First-principles data

Task: estimate the r2SCAN result for Ca3(PO4)2 in R-3.
Answer: mean atomic volume 11.4 Å³ per atom
Experiment gives Ca3(PO4)2 (R-3m) a volume of 11.42 Å³/atom (diffraction).

Task: estimate the r2SCAN+U result for Ni<sub>8</sub>CrGe<sub>8</sub>Te<sub>7</sub>O<sub>48</sub> in P312.
Answer: shear modulus μ 82 GPa and Young's modulus E 211 GPa

Task: estimate the r2SCAN result for Ti<sub>4</sub>Ge<sub>2</sub>C<sub>3</sub> in R-3m.
Answer: mean atomic volume 12.5 Å³ per atom

Task: estimate the r2SCAN result for the (13-4) surface of HfMo7N12 in Cm.
Answer: E<sub>surf</sub> 1.82 J/m²